Calculated properties

With r2SCAN+rVV10, we obtain for AgCuAl2 (space group P-6m2) (+1% biaxial strain in the (10-10) plane) a computed band gap of 0.00 eV.
Calculations on MgCoO2 (space group P4/mmm) with LDA yield a computed band gap of 0.00 eV.
As measured, WMoS2Se2 (alloy, P63/mmc) has an optical gap of 1.74 eV (nanostructure, UV-Vis absorbance). With GFN1-xTB (tight binding), we obtain for WMoS2Se2 (space group P3m1) (+1.5% biaxial strain in the (0001) plane) a computed band gap of 0.81 eV.
With B3LYP, we obtain for the nickel lead sulfide Ni<sub>3</sub>Pb<sub>2</sub>S<sub>2</sub> (space group R-3m) (-2% (0001) biaxial strain) a computed band gap of 0.00 eV.
With r2SCAN+rVV10, we obtain for NbSnS4 (space group P-3m1) a computed band gap of 0.00 eV.
With GGA-PBE, we obtain for Sc3AlN4 (space group R-3m) (+1.5% biaxial strain in the (10-10) plane, other dimensions held) a computed band gap of 0.33 eV.
With PW91, we obtain for the cobalt palladium silicide Co<sub>2</sub>PdSi<sub>6</sub> (space group P-3m1) a computed band gap of 0.00 eV.
In the lab, FeGe2 (I4/mcm) shows a band gap of 0 eV (metallic, no gap). With GGA-PBE, we obtain for FeGe<sub>2</sub> (iron digermanide) (space group P4/mmm) a computed band gap of 0.00 eV.
With PBE+D3(BJ), we obtain for ordered AlAs<sub>0.5</sub>Sb<sub>0.5</sub> (space group R3m) a computed band gap of 0.49 eV.
With HSEsol, we obtain for a free-standing 2D crystal of tin magnesium oxide SnMgO<sub>2</sub> (-3% uniaxial strain along the shortest lattice vector) a computed band gap of 3.18 eV.
Calculations on the magnesium zinc oxide Mg<sub>2</sub>ZnO<sub>3</sub> (space group P-3m1) (+2% (0001) biaxial strain) with PBE0@PBE yield a computed band gap of 4.69 eV.
Calculations on the rubidium scandium chloride Rb<sub>3</sub>ScCl<sub>6</sub> (space group Fm-3m) with GGA-PBEsol yield a computed band gap of 4.13 eV.
Calculations on Ba<sub>2</sub>SbVO<sub>6</sub> (space group Amm2) with r²SCAN yield a computed band gap of 3.16 eV.
With r²SCAN, we obtain for SnGe<sub>2</sub>Si<sub>3</sub>N<sub>8</sub> (space group Pm) (+2.4% (010) biaxial strain) a computed band gap of 2.57 eV.
With revTPSS, we obtain for Ir<sub>2</sub>Pt<sub>2</sub>SiGe<sub>3</sub> (space group Pm) a computed band gap of 0.00 eV.
Calculations on ordered In<sub>0.5</sub>Ga<sub>0.5</sub>S (space group P-6m2) (same cell size and shape as InGaSe<sub>2</sub>) with PBE+D3(BJ) yield a computed band gap of 0.56 eV.
With GGA-PBE, we obtain for B1 tantalum(IV) carbide (-3% (001) biaxial strain, out-of-plane dimension fixed) a computed band gap of 0.00 eV.
Calculations on InGaAlAs3 (space group Imm2) with HSE06@PBE yield a computed band gap of 1.21 eV.
Calculations on ordered Sn<sub>0.75</sub>Ge<sub>0.25</sub>O<sub>2</sub> (space group C2/m) with revTPSS yield a computed band gap of 1.09 eV.
Calculations on ordered Co<sub>2</sub>Si<sub>0.5</sub>Ge<sub>0.5</sub> (space group P-6m2) with WC yield a computed band gap of 0.00 eV.
Calculations on the dysprosium lanthanum ruthenium carbide DyLaRu<sub>6</sub>C<sub>4</sub> (space group P6/mmm) with GGA-PBE yield a computed band gap of 0.00 eV.
With GGA-PBE, we obtain for TiKPBr<sub>2</sub> (space group P-6m2) (same cell size and shape as KHfPBr<sub>2</sub>) a computed band gap of 0.00 eV.
With LDA, we obtain for Fe2PtNi (space group Cmmm) (-2% uniaxial strain along [001]) a computed band gap of 0.00 eV.
With GGA-PBE, we obtain for SnSiGeAs<sub>4</sub> (space group P2) (-0.5% (001) biaxial strain) a computed band gap of 0.00 eV.
With HSE06@PBE, we obtain for HfZrS2Se2 (space group Pm) (+0.8% uniaxial strain along [010]) a computed band gap of 1.27 eV.
In the lab, unstrained CdSe (zincblende, F-43m) shows a band gap of 1.7 eV (300 K). Calculations on cubic cadmium(II) selenide (space group F-43m) (+2% (001) biaxial strain, out-of-plane dimension fixed) with GGA-PBEsol yield a computed band gap of 0.33 eV.
In the lab, unstrained AgIn2 (C16, I4/mcm) shows a band gap of 0 eV (a metal, no gap). With GGA-PBEsol, we obtain for phi-AgIn2 (space group I4/mcm) (+0.8% biaxial strain in the (001) plane) a computed band gap of 0.00 eV.
Calculations on BaIn2Al2 (space group Imm2) (+3.6% biaxial strain in the (001) plane) with GGA-PBE yield a computed band gap of 0.00 eV.
Calculations on CoNi6Cu (space group P4/mmm) (-1.6% uniaxial strain along [001]) with GGA-PBE yield a computed band gap of 0.00 eV.
With PBE+SOC, we obtain for the molybdenum rhenium phosphide MoReP<sub>2</sub> (space group P-3m1) a computed band gap of 0.00 eV.
With HSE06, we obtain for LiCu₂SbI₆ (space group P4/m) a computed band gap of 0.43 eV.
Calculations on Mg₂AsBr (space group R3m) (under 8 GPa) with r²SCAN yield a computed band gap of 0.79 eV.